First-principles data

HSE gives Mn5Sr5O13 (P4/m, no. 83) a calculated Eg (direct) of 2.01 eV.
HSE gives SrBa4O5 (I4/m, no. 87) a calculated Eg (direct) of 3.49 eV.
r²SCAN predicts that KLi2Cu3As2 (R-3m) has a calculated Eg (direct) of 0.39 eV and a calculated Eg (with SOC) of 0.33 eV.
HSE gives In2Rb2As2O (C2/m, no. 12) a calculated Eg (direct) of 1.60 eV.
HSE gives Li2ZnSiTe4 (I-42m) a calculated Eg (direct) of 1.82 eV.
HSE gives GaSr3N3 (P63/m, no. 176) a calculated Eg (direct) of 1.54 eV and a calculated Eg (with SOC) of 1.43 eV.
HSE predicts that ThPtSe2 (P3m1, no. 156) has a calculated Eg (direct) of 0.20 eV and a calculated Eg (with SOC) of 0.18 eV.
HSE predicts that Mg3Te2S (P3m1, no. 156) has a calculated Eg (direct) of 2.56 eV.
r2SCAN+U predicts that MoP2O7 (C2, no. 5) has a calculated Eg (direct) of 1.68 eV.
HSE predicts that MgAl2Se2S2 (R-3m) has a calculated Eg (direct) of 3.24 eV.
HSE gives Zn3SeS2 (Cc, no. 9) a calculated Eg (direct) of 2.99 eV.
HSE gives cubic barium zirconate (Pm-3m, no. 221) a calculated Eg (direct) of 4.97 eV. In the lab, it shows a smallest direct gap of 5.3 eV (cubic perovskite, Γ-Γ).
HSE predicts that CaSr2F6 (Immm, no. 71) has a calculated Eg (direct) of 9.16 eV.
HSE gives InGaN2 (I-42d) a calculated Eg (direct) of 1.53 eV, a density of 6.65 g/cm3 and a decomposition energy (negative if stable) of 73 meV atom⁻¹. Measurements on In0.5Ga0.5N (alloy, wurtzite, P63mc) find a band gap of 1.75 eV (film, 295 K, optical absorption).
HSE predicts that MgAg2GeS4 (Pmn21, no. 31) has a calculated Eg (direct) of 2.24 eV and a calculated Eg (with SOC) of 2.23 eV.
HSE predicts that CoCsF6 (R-3m, no. 166) has a calculated Eg (direct) of 3.15 eV, a density of 3.39 g/cm3 and a decomposition energy (negative if stable) of 54 meV atom⁻¹.
HSE gives VHfF6 (Fm-3m, no. 225) a calculated Eg (direct) of 4.08 eV.
HSE predicts that CuDyBaTe3 (Cmcm, no. 63) (remark: 4f levels left out) has a calculated Eg (direct) of 1.49 eV.
HSE predicts that SiSeS (C2/m) has a calculated Eg (direct) of 3.54 eV.
HSE predicts that Ca7Ra6H26 (C2/m, no. 12) has a calculated Eg (direct) of 3.46 eV.
HSE gives Pt2Ba5O9 (P321, no. 150) a calculated Eg (direct) of 3.79 eV, a density of 7.62 g/cm3 and a decomposition energy (negative if stable) of -8 meV atom⁻¹.
HSE predicts that BeZn3S4 (R3m, no. 160) has a calculated Eg (direct) of 3.75 eV, a density of 3.73 g/cm3 and a decomposition energy (negative if stable) of 45 meV atom⁻¹.
HSE predicts that antiperovskite Rb3AuO (Pm-3m) has a calculated Eg (direct) of 1.12 eV.
HSE predicts that rucklidgeite (Bi2PbTe4) has a calculated Eg (direct) of 0.78 eV.
HSE gives Ti3SnO8 (P2) a calculated Eg (direct) of 4.17 eV.
r2SCANh gives Ga2GeO5 (Pnnm, no. 58) a calculated Eg (direct) of 4.30 eV, a density of 4.98 g/cm3 and a decomposition energy (negative if stable) of 12 meV atom⁻¹. Measurements on it find a density of 4.98 g/cm³.
HSE gives rock salt calcium polonide a calculated Eg (direct) of 2.48 eV.
HSE gives C4H12NBr (P4/nmm, no. 129) a calculated Eg (direct) of 6.16 eV.
HSE predicts that C6H3N2SBr (P-1) has a calculated Eg (direct) of 3.31 eV.
HSE predicts that Ba3FeSbO7 (Cmcm) has a calculated Eg (direct) of 3.66 eV.
HSE predicts that RuCoSrO5 (P21/c, no. 14) has a calculated Eg (direct) of 1.80 eV.
HSE gives wurtzite-kesterite ZnAg2SiS4 a calculated Eg (direct) of 3.07 eV and a calculated Eg (with SOC) of 2.95 eV. Experiment gives it an optical gap of 3.28 eV (at an unstated temperature, by diffuse reflectance spectroscopy).